Cu2ZnBr4 (space group I-42m) was studied in EV93, where its mean electron effective mass equals 0.32 electron masses. Cu2CoBr4 (space group I-42m) was studied in HISS, where its mean electron effective mass equals 3.52 electron masses. Within GGA-PBEsol, Ba4AsBr5 (space group Immm) is found to have a mean electron effective mass of 0.47 electron masses. MgBeC (space group F-43m) was studied in r2SCAN+D3(BJ), where its mean electron effective mass equals 0.29 electron masses. Within r2SCAN+D3(BJ), HfZrCl4Br4 (space group P2) (remark: doubtful) is found to have a mean electron effective mass of 3.87 electron masses. Li3Hg2In3Se6S2 (space group P1) was studied in GGA-PBEsol, where its mean electron effective mass equals 0.14 electron masses. Within rVV10, AcFBrI (space group R3m) is found to have a mean electron effective mass of 0.63 electron masses. Within GGA-PBEsol, BeHgS2 (space group I-42d) is found to have a mean electron effective mass of 0.21 electron masses. Within GGA-PBEsol, ScAlV2O8 (space group I-4m2) is found to have a mean electron effective mass of 1.26 electron masses. PbCd3SSe3 (space group Pmm2) was studied in GGA-PBEsol, where its mean electron effective mass equals 0.48 electron masses. RbTlAu2I4 (space group I222) was studied in SCAN+rVV10 (remark: doubtful), where its mean electron effective mass equals 1.20 electron masses. Ba5Ta3NbO15 (space group P3m1) was studied in r²SCAN, where its mean electron effective mass equals 0.91 electron masses. A sheet of TiSn3S8 (space group P2/m) (1 layer) was studied in rev-vdW-DF2, where its mean electron effective mass equals 0.42 electron masses. Within BEEF-vdW, AlGaS2I2 (space group Pc) is found to have a mean electron effective mass of 0.47 electron masses. A sheet of CdSnSCl2 (space group Cmcm) (1 layer) was studied in r2SCAN+rVV10, where its mean electron effective mass equals 0.60 electron masses. FrCrSe2 (space group R-3m) was studied in OFR2, where its mean electron effective mass equals 0.36 electron masses. MgHgZnS3 (space group Imm2) was studied in GGA-PBEsol, where its mean electron effective mass equals 0.14 electron masses. Within GGA-PBEsol, Sc2InAlN4 (space group P4/mmm) is found to have a mean electron effective mass of 0.27 electron masses. Within LDA, a nanosheet of WMoS3Se (space group C2/m) (3 layers) is found to have a mean electron effective mass of 0.48 electron masses. Within GGA-PBEsol, KCaClBr2 (space group Cmcm) is found to have a mean electron effective mass of 0.74 electron masses. Within GGA-PBEsol, Cs2CaCl2IBr (space group Cmcm) is found to have a mean electron effective mass of 0.35 electron masses. Na2ReI6 (space group P-31m) was studied in r2SCAN+rVV10 (remark: not the ground state; doubtful), where its mean electron effective mass equals 1.23 electron masses. Within HSE06, SrTiO3 (space group R3m) is found to have a mean electron effective mass of 0.69 electron masses. Experimentally, SrTiO3 (Pm-3m) has an electron mass of 1.5 mₑ (a cyclotron mass, at a low temperature, by quantum oscillations, on electron-doped single crystals). ordered SiS0.5Se1.5 (space group C2/m) was studied in rVV10, where its mean electron effective mass equals 0.64 electron masses. Within r2SCAN+D3(BJ), a nanosheet of ZrOTe (space group P4/nmm) (1 layer) is found to have a mean electron effective mass of 1.27 electron masses. CsLaPbF6 (space group P321) was studied in r²SCAN, where its mean electron effective mass equals 0.80 electron masses. TlHCl2 (space group P2_1/m) was studied in LDA, where its mean electron effective mass equals 0.51 electron masses. Within LAK, Sr4SnPbS6 (space group C2) (remark: doubtful) is found to have a mean electron effective mass of 0.51 electron masses. Within rVV10, a nanosheet of NpO2F2 (space group R-3m) (2 layers) (remark: doubtful: the gap is so narrow that the bands may be inverted) is found to have a mean electron effective mass of 6.72 electron masses. Within LDA, a nanosheet of SnGeSb4Te8 (space group C2/m) (1 layer) is found to have a mean electron effective mass of 0.10 electron masses. Within GGA-PBEsol, Pb6S5Te (space group C2/m) (remark: doubtful: the gap is so narrow that the bands may be inverted) is found to have a mean electron effective mass of 0.12 electron masses. Within GGA-PBEsol, Li4SnSiS6 (space group P1) is found to have a mean electron effective mass of 0.53 electron masses.